Calculated properties

- monoclinic AlSc2LaN4 (space group P2/m, monoclinic), at the lattice parameters of YSc2AlN4: r2SCAN0 calculated band gap 2.0 eV
- vacancy-ordered double perovskite rubidium hexabromostannate: DFT (PBE) calculated band gap 1.3 eV
- Cd2Ti2P3Cl3 (space group C2/m), at 3 GPa: DFT (LDA) (remark: doubtful: the gap is so narrow that the bands may be crossed or inverted) calculated band gap 0.1 eV
- monoclinic ordered Mg0.25Zn0.75O (space group Pm, monoclinic): HSE06@PBE calculated band gap 3.0 eV; vs expt.: Mg0.25Zn0.75O (alloy, wurtzite, P63mc): band gap 3.8 eV (film, 300 K, optical absorption)
- tetragonal Hf2ZrCa3O9 (space group P4/mmm, tetragonal): hybrid DFT (HSE06) calculated band gap 5.1 eV
- orthorhombic PbMnBaAs (space group Imm2, orthorhombic): DFT (PBE) calculated band gap 0.0 eV
- Tl2As2SnS6 (space group P-3), +2.4% biaxial strain in the (0001) plane: HSE06@PBE calculated band gap 1.3 eV; vs expt.: unstrained Tl2As2SnS6 (P-3): band gap 1.68 eV (powder, diffuse reflectance)
- HfZr3O8 (space group Amm2): HSE06@PBE calculated band gap 6.1 eV